{"formula": "HfSnSe2S2", "case": "two-dimensional crystal", "xc": "PBEsol", "calculated VBM–CBM gap [eV]": 0.00}
{"formula": "InCu7O4", "sg": "C2/m, #12", "xc": "r²SCAN", "calculated VBM–CBM gap [eV]": 0.51}
{"formula": "MAX-phase Ti2AlN", "case": "+0.5% biaxial strain in the (10-10) plane", "measured": "unstrained Ti2AlN (MAX phase, P63/mmc): band gap = 0 eV (a metal, no gap)", "xc": "LDA", "calculated VBM–CBM gap [eV]": 0.00}
{"formula": "ordered Ge0.25Si0.75O2", "sg": "C2, #5", "case": "+1% biaxial strain in the (001) plane", "xc": "PBEsol", "calculated VBM–CBM gap [eV]": 4.75}
{"formula": "LiBeP", "sg": "P4/nmm", "case": "+1.5% biaxial strain in the (001) plane", "xc": "GW (G0W0@LDA)", "calculated VBM–CBM gap [eV]": 2.04}
{"formula": "SnSi7", "sg": "Pm", "xc": "HSE06", "calculated VBM–CBM gap [eV]": 0.48}
{"formula": "Li2TiO3", "sg": "C2/c, #15", "xc": "r²SCAN", "calculated VBM–CBM gap [eV]": 3.02}
{"formula": "Ba2ZrSnO6", "sg": "Fm-3m", "measured": "BaZr0.5Sn0.5O3 (alloy, Pm-3m): band gap = 4.2 eV (UV-vis diffuse reflectance at room temperature)", "xc": "HSE06", "calculated VBM–CBM gap [eV]": 5.34}
{"formula": "BAl5N5P", "sg": "P3m1", "case": "+0.8% uniaxial strain along [0001]", "xc": "HSE06@PBE", "calculated VBM–CBM gap [eV]": 2.26}
{"formula": "CrNbN2", "sg": "P4/mmm, #123", "xc": "r²SCAN", "calculated VBM–CBM gap [eV]": 0.00}
{"formula": "monoclinic HfO2", "case": "+2% uniaxial strain along [010]", "measured": "unstrained HfO2 (monoclinic, P21/c): band gap = 5.8 eV", "xc": "revTPSS", "calculated VBM–CBM gap [eV]": 4.03}
{"formula": "cubic CeO2", "case": "+0.5% biaxial strain in the (001) plane", "measured": "unstrained CeO2 (Fm-3m): band gap = 3.2 eV (bulk)", "xc": "r²SCAN", "calculated VBM–CBM gap [eV]": 2.23}
{"formula": "ZnSc2O4", "sg": "Fd-3m, #227", "xc": "HSE03", "calculated VBM–CBM gap [eV]": 4.67}
{"formula": "Ga3P2As", "sg": "P3m1, #156", "xc": "GW (G0W0@PBE)", "remark": "doubtful: the step to a band edge, which was taken from another method's bands, may not hold here", "calculated VBM–CBM gap [eV]": 1.69}
{"formula": "SnGeSi", "sg": "Imm2", "case": "+2% uniaxial strain along [100]", "xc": "r²SCAN", "remark": "doubtful: the gap is so narrow that the bands may be crossed or inverted", "calculated VBM–CBM gap [eV]": 0.02}
{"formula": "Sc2InN3", "sg": "P-3m1, #164", "xc": "HSE06", "calculated VBM–CBM gap [eV]": 2.15}